Simulation summary

LAK predicts that VPO5 (space group C2/c) has an electron effective mass of 1.05 mₑ.
DFT (LDA) gives ordered Ge0.1Si0.9 (space group Cm, monoclinic) a hole eff. mass (directional harmonic avg.) of 0.204 mₑ.
PET-MAD-S 1.6+D3(BJ) (machine-learned potential) predicts that InGaS2 (space group Pm) has a compression modulus of 35 GPa.
Stillinger-Weber (force field) predicts that ordered Cd0.5Zn0.5S (space group R3m, rhombohedral) (on the lattice of CdZnSe2) (remark: without LO-TO splitting) has a highest Γ-point phonon frequency of 393 cm⁻¹.
Tersoff (force field) gives Ge3Si7 (space group R3m) (+3% biaxial strain in the (0001) plane, other dimensions held) a strain energy Es of 24.89 meV atom⁻¹ and an average of the two in-plane principal stresses (tension taken as positive) of 6.001 GPa.
RPBE gives TiMoS5 (space group Pmn21) (at 2 GPa) an electronic density of states near the Fermi level (within about 0.4 eV) of 0.569 states/eV per atom.
PET-OMat-S (machine-learned potential) gives Mn2IrCo (space group C2/m) (+2% biaxial strain in the (001) plane) (remark: not the ground state) a volume per atom of 12.3 A^3/atom.
WC gives Ti2PtNiSi4 (space group Pm) (+1% biaxial strain in the (010) plane) an electronic density of states near the Fermi level (within about 0.2 eV) of 0.602 states/eV per atom.
PET-OMAD-S (machine-learned potential) gives ordered Zr0.4Ti0.6N (space group C2/m, monoclinic) (+2% uniaxial strain along [001]) a strain energy Es of 3.529 meV atom⁻¹ and a stress along the uniaxial loading direction (positive for tension) of 5.458 GPa.
DFT-PBE predicts that Sn8AuPd (space group C222, orthorhombic) (+1.12% shear strain between [001] and [100]) (remark: doubtful) has an electronic density of states near the Fermi level (within about 0.2 eV) of 0.441 states/eV per atom and a strain energy Es of 0.216 meV atom⁻¹.
DFT (r2SCAN) predicts that Pt7Co6Fe (space group P4/mmm, tetragonal) (at 10 GPa) has an electronic density of states near the Fermi level (within about 0.4 eV) of 0.784 states/eV per atom, a DOS spin polarization near EF of -61.64 % and a max. atomic spin moment ms of 3.226 μB.
DFT-PBE gives ordered HfGe0.5Si0.5O4 (space group I-4m2, tetragonal) a computed direct band gap of 4.892 eV.
DFT-PBE predicts that Sn2GeSi (space group R3m) has a volume per atom of 29.0 A^3/atom.
SevenNet-l3i5+D3(BJ) (machine-learned potential) gives ordered InTe0.25Se0.5S0.25 (space group P3m1, trigonal) an elastic stiffness constant C44 of 7.02 GPa and an isotropic Poisson ratio (VRH) of 0.336.
As measured, Ag (Fm-3m) at ambient pressure has a volume of 16.87 Å³/atom (diffraction). DFT (r2SCAN) gives metallic silver (space group R-3m, rhombohedral) (at 4 GPa) a volume per atom of 16.8 A^3/atom.
DFT (r2SCAN) predicts that CuSe (space group F-43m) has an electronic density of states near the Fermi level (within about 0.2 eV) of 0.793 states/eV per atom, a mean Fermi velocity ⟨vF⟩ of 5.360 10⁵ m/s, a Voigt–Reuss–Hill shear modulus of 11.96 GPa, an aggregate Young's modulus Y (VRH) of 34.12 GPa, an elastic stiffness constant C11 of 85.73 GPa and an elastic stiffness constant C12 of 73.80 GPa.
PBE+D3(BJ) gives PbK4CSe (space group R3m, rhombohedral) an electron effective mass of 1.72 mₑ.
Measurements on Pt2Na (Fd-3m) at ambient pressure find a volume of 17.45 Å³/atom (diffraction). DFT-PBEsol predicts that C15 Pt2Na (at 2.5 GPa) has a volume per atom of 17.2 A^3/atom.
DFT-PBEsol gives GeBi2S2Te2 (space group I-4m2, tetragonal) (remark: doubtful: it includes the strain energy of another functional's geometry) a formation energy per atom of -0.09 eV/atom.
As measured, unstrained AlTaO4 (C2/m) has a volume of 11.73 Å³/atom (diffraction). DFT-PBEsol gives aluminum orthotantalate (space group Cmc2_1, orthorhombic) (+1.5% biaxial strain in the (001) plane) a volume per atom of 12.0 A^3/atom.
GW (G0W0 from PBE) gives ordered MoSSe0.75Te0.25 (space group Pm, monoclinic) a computed direct band gap of 1.462 eV.
DFT (r2SCAN) gives Nb2S5 (space group Pmmn, orthorhombic) a hole eff. mass (directional harmonic avg.) of 1.398 mₑ, a Voigt–Reuss–Hill shear modulus of 5.92 GPa, an aggregate Young's modulus Y (VRH) of 15.95 GPa, an isotropic Poisson ratio (VRH) of 0.347 and a polycrystalline P-wave velocity of 2.997 km s⁻¹.
optB86b-vdW gives ordered Hf0.5Zr0.5N (space group P-6m2, hexagonal) (+1% uniaxial strain along [1-100]) an electronic density of states near the Fermi level (within about 0.2 eV) of 0.264 states/eV per atom, a strain energy Es of 1.547 meV atom⁻¹ and a stress along the uniaxial loading direction (positive for tension) of 4.413 GPa.
DFT (r2SCAN) gives ordered In0.5Ga0.5Te0.5Se0.5 (space group P2/m, monoclinic) a cell parameter a of 7.174 Å, a unit-cell parameter b of 4.180 Å, a cell parameter along the c axis of 10.33 Å, a mass per unit volume of 6.288 g/cm³, an average nearest-neighbor distance ⟨dNN⟩ of 2.886 Å and an interaxial angle β in the conventional cell of 90.44 deg.
DFT-PBEsol predicts that Al3CuNiRu (space group P4mm, tetragonal) has a mass per unit volume of 6.649 g/cm³, an average nearest-neighbor distance ⟨dNN⟩ of 2.524 Å, a cell parameter a of 2.967 Å, a cell parameter along the c axis of 8.633 Å and a mean distance d_avg of the 14 nearest atoms from the Ru site of 2.711 Å.
DFT-PBEsol gives Sr2LiGe3 (space group Pnnm, orthorhombic) (-3% uniaxial strain along [010], other dimensions held) an electronic density of states near the Fermi level (within about 0.4 eV) of 0.249 states/eV per atom, a strain energy Es of 6.345 meV atom⁻¹ and a stress along the uniaxial loading direction (positive for tension) of -2.885 GPa.
Measurements on unstrained CuS2 (pyrite type, Pa-3) find a density of 4.24 g/cm³. DFT-PBE predicts that copper disulphide (space group Pnnm, orthorhombic) (+0.5% uniaxial strain along [100]) has a cell parameter a of 4.743 Å, a unit-cell parameter b of 5.844 Å, a cell parameter along the c axis of 3.624 Å, a mass per unit volume of 4.220 g/cm³, an average nearest-neighbor distance ⟨dNN⟩ of 2.175 Å and a smallest first-neighbour distance of sulfur of 2.035 Å.
DFT (r2SCAN) gives Sr3V2O8 (space group R-3m) (+2.4% uniaxial strain along [0001]) (remark: doubtful) a hole eff. mass (directional harmonic avg.) of 2.190 mₑ.
MACE-MPA-0 (machine-learned potential) gives TiTaSi2 (space group R-3m, rhombohedral) an elastic stiffness constant C44 of 127.2 GPa, an isotropic Poisson ratio (VRH) of 0.248, a polycrystalline P-wave velocity of 5.580 km s⁻¹, a polycrystalline transverse sound velocity of 3.230 km s⁻¹ and a Debye temperature ΘD from the average sound velocity of 420.8 K.
hybrid DFT (HSE06) predicts that V2Mg4O9 (space group P-3c1, trigonal) has a computed direct band gap of 3.487 eV.
DFT (LDA) predicts that a free-standing 2D crystal of germanium(II) selenide (+1.5% biaxial strain in its plane) has an ionization potential of 4.67 eV.
As measured, unstrained Al2O3 (α, R-3c) has a band gap of 8.7 eV (single crystal). GW (G0W0 from PBE) predicts that theta-Al2O3 (space group C2/m) (-4.5% biaxial strain in the (001) plane) has a computed direct band gap of 8.080 eV.